Simulation summary

Al4P2BiSb (Pmm2), +2.4% uniaxial strain along [010]
functional: GGA-PBEsol
softest optical mode frequency at q = 0 (negative if unstable): 44.76 cm⁻¹

Mg₄TiSiO₈ (P3m1, #156)
functional: PET-OMat-S (machine-learned potential)
softest optical mode frequency at q = 0 (negative if unstable): 124.4 cm⁻¹

FeSi-type manganese silicide
functional: GGA-PBE
softest optical mode frequency at q = 0 (negative if unstable): 207.9 cm⁻¹

V₂Te₃ (P3̄1c, #163)
functional: PET-OMat-S (machine-learned potential)
softest optical mode frequency at q = 0 (negative if unstable): -50.56 cm⁻¹

WSSe, two-dimensional (2D) nanosheet, in-plane εxx = εyy = +2%
functional: Stillinger-Weber (force field)
softest optical mode frequency at q = 0 (negative if unstable): 200.8 cm⁻¹

Cd₅Zn₃S₇Se (R3m, #160)
functional: PET-MAD-S 1.6 (machine-learned potential)
softest optical mode frequency at q = 0 (negative if unstable): 21.42 cm⁻¹

Mg₆HgS₇ (R3̄m, #166)
functional: MACE-MPA-0 (machine-learned potential)
softest optical mode frequency at q = 0 (negative if unstable): -44.19 cm⁻¹

trirutile-type magnesium ditantalate, at 12 GPa
functional: GGA-PBEsol
softest optical mode frequency at q = 0 (negative if unstable): 39.64 cm⁻¹
average electronic part of the relative permittivity: 5.174
directionally averaged long-wavelength refractive index: 2.275
Δn (ne − no): 0.111
measured: MgTa2O6 (P42/mnm) at ambient pressure: refractive index 2.18 (along c, direct focusing in a polarizing microscope)

HfPd₄AuZn₂ (R3̄m, #166)
functional: PET-MAD-S 1.6 (machine-learned potential)
softest optical mode frequency at q = 0 (negative if unstable): 43.21 cm⁻¹

Ca₃SiSe (Imma, #74), -3% (001) biaxial strain, out-of-plane dimension fixed
functional: r²SCAN
softest optical mode frequency at q = 0 (negative if unstable): -69.81 cm⁻¹

CaF2-type nickel disilicide
functional: r²SCAN
softest optical mode frequency at q = 0 (negative if unstable): 318.5 cm⁻¹

Ca₂TiVO₆ (P4/mmm, #123)
functional: SevenNet-l3i5 (machine-learned potential)
softest optical mode frequency at q = 0 (negative if unstable): -107.7 cm⁻¹

Au₅Ni₃Sn₈ (P3̄m1, #164)
functional: PET-OMat-S (machine-learned potential)
softest optical mode frequency at q = 0 (negative if unstable): 26.92 cm⁻¹

HgCdSe₂ (P3m1, #156), +3% shear, axes [11̄00] and [0001]
functional: GGA-PBEsol
softest optical mode frequency at q = 0 (negative if unstable): 24.09 cm⁻¹

Mg₂SnSiN₄ (I4̄, #82)
functional: PET-OMat-S+D3(BJ) (machine-learned potential)
softest optical mode frequency at q = 0 (negative if unstable): 222.5 cm⁻¹

Zr₂CP (P4/mmm, #123)
functional: GGA-PBEsol
softest optical mode frequency at q = 0 (negative if unstable): 123.0 cm⁻¹

yttrium monoaluminate (YAlO₃) (R3̄c, #167)
functional: LDA
softest optical mode frequency at q = 0 (negative if unstable): 26.22 cm⁻¹

Li₄SrTe₂Br₂ (P4/mmm, #123)
functional: SevenNet-0+D3(BJ) (machine-learned potential)
softest optical mode frequency at q = 0 (negative if unstable): 21.19 cm⁻¹

VWO₅ (Amm2, #38)
functional: CHGNet 0.3.0 (machine-learned potential)
softest optical mode frequency at q = 0 (negative if unstable): -340.0 cm⁻¹

GeSi₇ (Cm, #8)
functional: r²SCAN
softest optical mode frequency at q = 0 (negative if unstable): 102.1 cm⁻¹

InGaP₂ (P3m1, #156)
functional: GGA-PBE
softest optical mode frequency at q = 0 (negative if unstable): 62.20 cm⁻¹

HfNbTi2Si4 (Pmmm)
functional: PET-OMat-S (machine-learned potential)
softest optical mode frequency at q = 0 (negative if unstable): -69.12 cm⁻¹

cubic SrHfO3 (Pm-3m)
functional: PET-MAD-S 1.6 (machine-learned potential)
softest optical mode frequency at q = 0 (negative if unstable): -25.56 cm⁻¹

IrCuAl₂ (P4/mmm, #123)
functional: GGA-PBEsol
softest optical mode frequency at q = 0 (negative if unstable): 122.7 cm⁻¹